We ran PET-MAD-S 1.6 (machine-learned potential) on HfZrB2 (No. 123) (with the lattice vectors of HfZrC2) and found that its stiffness matrix element C44 is 95.38 GPa, its Poisson's ratio (Hill) is 0.259, its polycrystalline longitudinal sound velocity is 6.295 km s⁻¹, its transverse elastic wave velocity in the polycrystal is 3.591 km s⁻¹ and its ΘD (elastic) is 507.5 K.
As measured, SrAgAs (P63/mmc) has a Debye temperature of 220 K (single crystal, calorimetric, low-temperature Cp/T fit with T^3 and T^5 terms). We ran PBE+D3(BJ) on SrAgAs (No. 194) and found that its stiffness matrix element C44 is 31.03 GPa, its Poisson's ratio (Hill) is 0.233, its polycrystalline longitudinal sound velocity is 4.075 km s⁻¹, its transverse elastic wave velocity in the polycrystal is 2.405 km s⁻¹ and its ΘD (elastic) is 273.4 K.